Computed values

La5Sn3I (P63/mcm) by PBEsol → V/N 31.3 Å³/atom [expt.: volume = 31.45 Å³/atom (diffraction)]
CdCl2-type NiCl2 (R-3m), sheet, 2 layers by PBE+D3(BJ) → valence band maximum below the vacuum level 6.54 eV
SiC3 (C2) by PET-MAD-S 1.6 (machine-learned potential) → V/N 7.7 Å³/atom
monoclinic HfO2 (P21/c), Y substituting for Hf, 1 in 8 by SevenNet-0 (machine-learned potential) → substitutional energy 2.43 eV